Calculated properties

crystal & symmetry & system & observed & theory & remark & result \\
\hline
Ag2Al2Cu3 & R3m & neutral Cu vacancy (next to 6 Al and 6 Cu), 28-atom cell, from the pure elements & - & r2SCAN+D3(BJ)-ATM & - & formation energy 0.95 eV \\
Hg2Se3Te2Zn3 & Cm & - & - & HSE & - & calculated widest gap near the Fermi level 0.809 eV; calculated gap between filled and empty levels 0.809 eV \\
anti-CdI2-type CTa2 & - & Ga atom occupying a Ta lattice site, 8.33% Ga & - & r²SCAN & - & density of states within about 0.4 eV of the Fermi level 0.321 states/eV per atom \\
Zr3Zn3N & Fd-3m & Au substituting for Zn (12-fold site), 1 in 12 & - & r2SCAN+D3(BJ)-ATM & - & density of states within about 0.4 eV of the Fermi level 0.602 states/eV per atom \\
GeScTe & P4/nmm & (100) facet, 13.4 Å film & - & r²SCAN & - & mean distance to the nearest neighbour 2.804 Å; distance between the film's outermost nuclei 12.28 Å; shortest distance between two atoms 2.534 Å \\
Cd3MgSTe3 & R3m & neutral Cd vacancy (next to 1 S and 3 Te), 32-atom cell, from the pure elements & - & r2SCAN+D3(BJ) & - & formation energy 3.07 eV \\
NiPtRuTa & Pmmm & - & - & vdW-DF2 & - & density of states within about 0.4 eV of the Fermi level 0.685 states/eV per atom \\
AuMn2N & R-3m & neutral Mn vacancy, 28-atom cell & - & r²SCAN & - & density of states within about 0.4 eV of the Fermi level 0.522 states/eV per atom; spin polarisation near the Fermi level 8.43 %; net spin moment of the cell 47.74 μB; largest spin moment on one atom 3.702 μB \\
AuNiSn6 & C2/m & (110) facet, 9.9 Å film & - & HSE & - & density of states within about 0.2 eV of the Fermi level 0.422 states/eV per atom \\
Ge3Sc10Te3 & P31m & Al atom occupying a Ge lattice site, 1 in 9 & - & GGA-PBEsol & - & substitution energy 1.27 eV \\
Cu4InMn & P63mc & (10-10) facet, 4.2 Å film & - & GGA-PBEsol & - & surface energy 1.47 J/m2 \\
Ag2Cu4BiAsSe8 & Amm2 & - & - & PET-OMat-S (machine-learned potential) & - & shear modulus (Hill average) 13.79 GPa; Young's modulus (Hill average) 38.12 GPa; highest zone-centre vibration of the computed cell 197.3 cm⁻¹; energy of mixing from AgCu2AsSe4 and AgCu2BiSe4 in the I-42m structure 9.192 meV/atom; Poisson's ratio (Hill average) 0.382; longitudinal speed of sound in a polycrystal 3.515 km/s \\
GeLaZr & P4/nmm & neutral Zr on the La site, 24-atom cell & - & GGA-PBEsol & - & density of states within about 0.4 eV of the Fermi level 1.153 states/eV per atom \\
F6K2Mn & Fm-3m & Cs atom occupying a K lattice site, 1 in 8 & - & RS-DDH & - & calculated widest gap near the Fermi level 8.362 eV; calculated gap between filled and empty levels 8.362 eV; net spin moment of the cell 12 μB; largest spin moment on one atom 2.701 μB \\
KO3Ta & R-3 & - & KO3Ta (Pm-3m): band gap = 3.5 eV (powder, diffuse reflectance) & HSE & - & calculated band gap 6.21 eV \\
Ca2PPt & Amm2 & - & - & GGA-PBEsol & - & bulk modulus 63 GPa \\
1T-NbS2 & P-3m1 & - & NbS2 (P-3m1): a = 3.42, c = 5.938 Å (film, 293 K, synchrotron powder XRD) & r2SCAN+D3(BJ) & - & lattice constant a 3.370 Å; lattice constant c 5.877 Å \\
GeLa2SiZn2 & C2/m & - & - & r²SCAN & - & mean distance from Si to its 3 nearest neighbours 2.417 Å; mean distance from Ge to its 3 nearest neighbours 2.467 Å \\
InPdTi & P-62m & (10-10) facet, 17.6 Å film & - & r²SCAN & doubtful & work function 4.33 eV \\
L12 Rh3Ta & - & Na atom occupying a Ta lattice site, 1 in 8 & - & LDA & - & density of states within about 0.4 eV of the Fermi level 0.740 states/eV per atom \\
TiSnS4 & P3m1 & neutral S interstitial, 36-atom cell, from the pure elements & - & rev-vdW-DF2 & - & formation energy 0.56 eV \\
PdRh2 & I4/mmm & (100) facet, 4.0 Å film & - & SOGGA & - & work function 4.59 eV \\
tetragonal AlPt3 & P4/mbm & - & - & r2SCAN+SOC & - & density of states within about 0.4 eV of the Fermi level 0.517 states/eV per atom \\
C2FSc4 & R-3m & - & - & HSE & - & density of states within about 0.4 eV of the Fermi level 0.464 states/eV per atom \\